We ran MACE-MPA-0 (machine-learned potential) on monoclinic La4PdPt3Si4 in C2 and found that its bulk modulus B0 is 84 GPa.

We ran PET-MAD-S 1.6 (machine-learned potential) on orthorhombic Ta4NbMo2 in Cmmm and found that its bulk modulus B0 is 189 GPa.

We ran LDA on orthorhombic H4Hg2N2BrCl in Pmm2 and found that its bulk modulus B0 is 49 GPa.

We ran GGA-PBEsol on orthorhombic Na3TlI4 in Cmmm and found that its bulk modulus B0 is 17 GPa.

We ran EAM (force field) on hexagonal FeNi7 in P-6m2 and found that its bulk modulus B0 is 151 GPa.

We ran GGA-PBEsol on trigonal MoAlN2 in P3m1 and found that its bulk modulus B0 is 226 GPa.

When tetragonal Ti2CoGa in P4/mmm is calculated with GGA-PBEsol, the bulk modulus B0 is 151 GPa.

We ran GGA-PBEsol on V2WMo2 in R-3m and found that its bulk modulus B0 is 256 GPa.

We ran PET-MAD-S 1.6 (machine-learned potential) on Sb2Si3S9 in P63/m and found that its bulk modulus B0 is 18 GPa.

When tetragonal YSc2Ni3 in P4/mmm is calculated with PET-OMat-S (machine-learned potential), the bulk modulus B0 is 96 GPa.

When hexagonal NbMoRuC in P-6m2 is calculated with GGA-PBEsol, the bulk modulus B0 is 277 GPa.

We ran GGA-PBEsol on rhombohedral LiFeHf2O6 in R3 and found that its bulk modulus B0 is 139 GPa.

We ran MACE-MPA-0 (machine-learned potential) on monoclinic scandium aluminate (ScAlO3) in P2_1/m and found that its bulk modulus B0 is 141 GPa. As measured, ScAlO3 (Pnma) has a bulk modulus of 218 GPa (isothermal equation of state from diffraction to 5.2 GPa).

We ran SevenNet-0 (machine-learned potential) on orthorhombic Ca4MgS5 in Immm and found that its bulk modulus B0 is 62 GPa.

We ran GGA-PBEsol on tetragonal SrCaAg2 in P4/mmm and found that its bulk modulus B0 is 37 GPa.

We ran GGA-PBEsol on tetragonal NbAl2W12 in I4/m and found that its bulk modulus B0 is 274 GPa.